How well do first-principles methods describe RuBi4I2 (I4/m)?

Lattice constant c: lab: 6.697 Å | calculated: HSE06+D3 6.747 Å
Lattice constant a: lab: 11.839 Å | calculated: HSE06+D3 11.92 Å